Calculated properties

PBE predicts that Ti3CuAl2 in P2/m (+1% biaxial strain in the (001) plane) has a magnetic moment per atom of 0.09 μB per atom.

PBEsol gives chromic oxide in R-3c a unit-cell edge length a of 4.854 Å, a c of 13.74 Å, a theoretical density of 5.399 g/cm3, a mean nearest-neighbor separation of 1.942 Å, a minimum first-shell distance around O of 1.942 Å and a longest O–neighbour distance in the first coordination sphere of 2.001 Å. Measurements on it find a = 4.961, c = 13.599 Å and a density of 5.21 g/cm³ (specific gravity).

PBE gives NaCeO2 in I4_1/amd a theoretical density of 5.107 g/cm3, a mean nearest-neighbor separation of 2.416 Å, a unit-cell edge length a of 4.777 Å, a c of 11.12 Å and a mean bond length between the Ce site and its 6 nearest neighbours of 2.416 Å. Experimentally, it has a = 4.779 Å (1.5 K, neutron powder diffraction).

PBE gives ordered Ga0.5Al0.5N in P3m1 ((0001)-plane biaxial strain: -1%) a computed Eg^dir of 2.593 eV.

PBE predicts that InGaAsSb in R3m ((0001)-plane biaxial strain: +2.4%) has a unit-cell edge length a of 4.490 Å, a c of 21.39 Å, a theoretical density of 5.085 g/cm3, a mean nearest-neighbor separation of 2.680 Å, a minimum first-shell distance around Sb of 2.690 Å and a longest Sb–neighbour distance in the first coordination sphere of 2.810 Å.

HSEsol gives Rb2ScAgCl6 in P4/mmm a computed Eg^dir of 3.682 eV.

r²SCAN gives RuCo3NiSi10 in Cm an atomic volume of 13.0 A^3/atom.

PBEsol predicts that CaHg2Sb2 in I4/mmm (at 4 GPa) has a density of electronic states g(E) within roughly 0.2 eV on either side of the Fermi level of 0.464 states/eV per atom.